First-principles data

Formula, Space group, Theory, Remark, net spin moment [μ_B/atom], experiment
Bi6VO12, R-3, r2SCAN, -, 0.00, -
Mg5Ti2Nb2C3O6, P63/mmc, r2SCAN, -, 0.00, -
Th3N3BrF2, R-3m, r2SCAN+rVV10, -, 0.00, -
BaWS4, I41/acd, r2SCAN+rVV10, -, 0.00, -
Zr2In2Si3Te, P21/m, r2SCAN+rVV10, -, 0.00, -
CaMnO3, Pnma, HSE06, -, 0.00, -
NaB4N4H, P21/c, r2SCAN, -, 0.00, -
AgSn4Se5, I4/m, r2SCAN+rVV10, -, 0.00, -
NaMgAlH6, P321, r2SCAN, -, 0.00, -
ditantalum boride, I4/mcm, r2SCAN, -, 0.00, -
CsZr3N4, R-3m, r2SCAN+rVV10, -, 0.00, -
CsTi3Bi4Se, P6/mmm, r2SCAN+rVV10, the magnetic order is undecided, 0.02, -
WC-type vanadium nitride, -, LDA, -, 0.00, -
Al4Ge3O12, P21212, r2SCANh, -, 0.00, -
AgWO4, P-1, r2SCAN+U, -, 0.00, -
pyrochlore Tl2Ge2O7, -, r2SCAN, -, 0.00, -
Ba2AlTaO6, P-3m1, HSE06, -, 0.00, -
YScN2, R-3m, HSE06, -, 0.00, -
Mn2Co3Pd7, P-3m1, r2SCAN, -, 1.33, -
Y12Hf11WN24, P-3m1, r2SCAN, the magnetic order is undecided, 0.01, -
L12 Ni3Pd, Pm-3m, r2SCAN, -, 0.68, "Ni0.75Pd0.25 (alloy, Fm-3m): saturation moment per atom = 0.59 μB"
Ni2Rh3Cd2Zn3Al, I4mm, r2SCAN, -, 0.00, -
Ba2NiSn3, P-62m, r2SCAN, -, 0.00, -
CsRb2MoO5, I4/mcm, r2SCAN+U, -, 0.00, -
Ta2Te3, C2/m, r2SCAN+D4, -, 0.00, -
Ti3P4, R-3m, r2SCAN, -, 0.00, -
beryllium polonide, P6_3mc, r2SCAN+rVV10, -, 0.00, -
CuNiO2, C2/m, r2SCAN+U, -, 0.00, -
Cr2TiO8, P213, r2SCAN+rVV10, -, 0.00, -
Sc2Ga4O9, C2/m, HSE06, -, 0.00, -
lithium tungstate, I-4, r2SCAN, -, 0.00, -
V10Si3O16, R-3m, r2SCAN, -, 0.00, -